AlW₆ (Fmmm) by GFN1-xTB (tight binding) (remark: without LO-TO splitting) => highest-frequency Γ mode without LO–TO splitting 282 1/cm
C (Fd-3m) by DFT-PBE => Poisson's ratio (Voigt–Reuss–Hill average) 0.071, theoretical Vickers hardness (Hv, empirical model) 77.30 GPa, isotropic aggregate VP 17.94 km s⁻¹, polycrystalline shear wave velocity 12.19 km s⁻¹, θD^el 2204 K; vs measured: Poisson's ratio = 0.07 (diamond, indenter), Knoop hardness = 7000 kgf/mm² (diamond, natural), longitudinal speed of sound = 18 km/s (diamond, 293 K), transverse speed of sound = 12.31 km/s (cubic, 298 K, quasi-isotropic), Debye temperature = 1860 K (diamond, approximate value)
SnGeS2 (Pmc21) by PET-OMat-S (machine-learned potential) (remark: doubtful: it includes the strain energy of another functional's geometry) => relative energy E_rel (reference: Pmn21 ordering) -4.767 meV atom⁻¹
Fe6AlPN2 (I-42m) by PET-OMat-S (machine-learned potential) => lowest zone-center optical phonon frequency (negative if imaginary) 84.58 1/cm
GaAlO₃ (R3c) by DFT-PBE => mean atomic volume 9 A^3/atom
MnGaAlSe₄, 2D sheet by DFT-PBE => formation energy -0.5 eV per atom
VWO₅ (I4mm), in the unit cell of SnWO₅ by DFT-PBEsol => N(E) within ~0.2 eV of EF 0.367 states/eV per atom, spin polarization P close to the Fermi level 58.54 %, largest local magnetic moment (spin contribution) 0.782 μ_B
CSi2 (C2/m) by DFT-PBE => mean atomic volume 13 A^3/atom
LaAl₄ (I4/mmm), in the unit cell of SrAl₄ by DFT-PBEsol (remark: without LO-TO splitting) => highest-frequency Γ mode without LO–TO splitting 361 1/cm
FeIrNi₂ (P-3m1) by PET-OMat-S (machine-learned potential) => lowest zone-center optical phonon frequency (negative if imaginary) 81.75 1/cm
3C-GaP by GW (G0W0@PBE) => calculated lowest direct band-gap energy E_dir 2.427 eV; vs measured: smallest direct gap = 2.77 eV (E0 transition)
Mg₆N₂PSb (P4/mmm) by mBJ (remark: doubtful) => electron band mass 0.29 m_e
Fe₂PtNi (P3m1) by SevenNet-0 (machine-learned potential) => mean atomic volume 12 A^3/atom
W₂TeO₉ (Imma), Imma atomic arrangement with 67% mixed pairs by DFT-PBE => relative energy E_rel (reference: Cmmm ordering) -11.08 meV atom⁻¹
PtNiSi (P6₃/mmc) by PET-OMat-S (machine-learned potential) => elastic stiffness constant C44 71.17 GPa
SrSnTi₂O₆ (P4/mmm), at a pressure of 8 GPa by DFT-PBEsol (remark: doubtful) => direction-averaged hole mass mh (harmonic mean) 0.985 m_e
AuAg₇InGa (Pm) by MACE-MPA-0 (machine-learned potential) => formation energy 0.0 eV per atom
Ta₂Fe₃Ga (P6₃/mmc) by DFT-PBE => formation energy -0.3 eV per atom
NbMo₅N₆ (C2/m) by PET-OMat-S (machine-learned potential) => mean atomic volume 10 A^3/atom
1T-TaSe₂, +1% equibiaxial strain in (0001) by DFT (LDA) => mean atomic volume 21 A^3/atom; vs measured: unstrained TaSe2 (P63/mmc): volume = 21.58 Å³/atom (diffraction)
Nb4Te3 (R-3m), on the lattice of Bi4Te3 by r²SCAN+rVV10 (remark: doubtful) => N(E) within ~0.2 eV of EF 0.613 states/eV per atom
SnSi₃O₈ (C2) by DFT-PBEsol => length of lattice vector a 7.218 Å, b-axis length 7.180 Å, length of lattice vector c 7.237 Å, mass density 2.930 g/cm3, mean NN distance 1.651 Å, ∠(a, c) of the conventional cell 90.40 °
WMoTe4 (P-6m2), at 1 GPa by GW (G0W0@PBEsol) => calculated VBM–CBM gap 0.9 eV
corundum-type Ga₂O₃, -0.5% equibiaxial strain in (0001) by DFT-PBE => direction-averaged hole mass mh (harmonic mean) 1.404 m_e, strain energy 0.782 meV atom⁻¹, mean in-plane stress σ∥ (positive = tensile) -2.181 GPa
HgZn₃S₄ (Cm) by DFT-PBEsol => length of lattice vector a 14.39 Å, b-axis length 3.857 Å, length of lattice vector c 6.718 Å, mass density 5.274 g/cm3, mean NN distance 2.346 Å, ∠(a, c) of the conventional cell 117.5 °
Al₅Co₂MnPtAu (Pm) by DFT-PBEsol => average distance from the Au site to its 14 nearest neighbors 2.828 Å
TaNb₅AsP₅ (Cm), sheared by +2.25% between the [001] and [010] axes by PET-MAD-S 1.6 (machine-learned potential) => strain energy 3.986 meV atom⁻¹, shear stress σs 3.529 GPa
GaAl₂P₂As (Imm2) by DFT-PBE (remark: without LO-TO splitting) => highest-frequency Γ mode without LO–TO splitting 424 1/cm
AlBiO₄ (P-42₁m), in the unit cell of AlNbO₄ by mBJ => calculated lowest direct band-gap energy E_dir 2.123 eV
In₄AlAsSb₄ (R-3m) by PET-OMAD-S (machine-learned potential) => lowest zone-center optical phonon frequency (negative if imaginary) 40.75 1/cm
HfZrGe₂O₈ (I-4), -3% equibiaxial strain in (001) by DFT-r2SCAN (remark: doubtful) => electron band mass 1.10 m_e
TiN (Fm-3m), in the unit cell of HfN by DFT-PBEsol => N(E) within ~0.2 eV of EF 0.540 states/eV per atom, Fermi-surface average of vF 5.838 10⁵ m/s, G_VRH 106.2 GPa, modulus of elasticity (Hill average) 243.4 GPa, elastic stiffness constant C11 213.4 GPa, elastic stiffness constant C12 65.18 GPa; vs measured: unstrained TiN (Fm-3m): shear modulus = 173 GPa (Brillouin scattering), Young's modulus = 340 GPa; unstrained TiN (cubic, Fm-3m): C11 = 625 GPa, C12 = 171 GPa